DFT-PBEsol run on V2TcRu (Fm-3m) finished: net magnetization = 0.00 Bohr magnetons per atom
DFT-r2SCAN run on yttrium metaborate (YB₃O₆) (P6₃/m) finished: volume per atom = 15.3 Å3/atom
r²SCAN+rVV10 run on cesium lead trichloride (CsPbCl₃) (R-3c) finished: volume per atom = 34.8 Å3/atom [experiment: CsPbCl3 (Pm-3m): volume = 35.22 Å³/atom (diffraction)]
DFT-PBE run on PtZnSn (F-43m), wavelength: 633, thickness: 10 finished: smallest eigenvalue of the plasma frequency tensor = 7.64 eV, reflectance at 633 nm = 75 %, LSPR quality factor −ε′/ε″ (λ = 633 nm) = 1.66, color coordinate L* = 79, colour coordinate a* = 14, b* = 18
DFT-r2SCAN run on PbCrSe₂ (Cmcm) finished: electron effective mass for density of states calculations = 0.54 m₀, minimum directional electron effective mass = 0.32 m₀, electron effective mass in the heaviest direction = 1.40 m₀, CB to CB+1 separation ΔE at the CBM k-point = 0.36 eV, hole DOS mass = 1.77 m₀, minimum eigenvalue of the hole effective-mass tensor = 0.49 m₀
r²SCAN with independent particles and HSE06's gap, at long wavelengths run on ThTe2Br2 (P-1), gap: HSE06, wavelength: 589, thickness: 500 finished: static refractive index in the independent-particle approximation = 2.48, long-wavelength birefringence in the independent-particle approximation = 0.469
DFT-PBEsol run on KHgBi (F-43m) finished: square-wire resistivity ρ (w = 8 nm, T = 300 K) = 156.0 μΩ-cm
DFT-r2SCAN run on K₃Ag₂Cl₅ (Imm2) (remark: without LO-TO splitting) finished: highest phonon wavenumber at q = 0 (without LO–TO splitting) = 200 cm⁻¹
DFT-r2SCAN run on SmSiBO₅ (P3₁) finished: highest piezoelectric coupling k² for thickness-longitudinal vibration = 0.3 %, piezoelectric charge coefficient d33 along the direction of its maximum = 1.5 pC/N, e33,max = 0.28 C/m², maximum effective transverse piezoelectric coefficient e31,f = 0.37 C/m², highest longitudinal piezoelectric g constant = 18.1 mV m/N, largest ratio of the squared effective piezoelectric coefficient e31,f to the absolute permittivity = 1.6 GPa
DFT-r2SCAN run on TlAgTa2O6 (Imm2) finished: net magnetization = 0.00 Bohr magnetons per atom
r²SCAN+rVV10 run on Ba2Cd (I4/mmm) finished: volume per atom = 45.9 Å3/atom [experiment: volume = 46.23 Å³/atom (diffraction)]
DFT-PBEsol run on LiPdCd₂ (Fm-3m) finished: volume per atom = 16.6 Å3/atom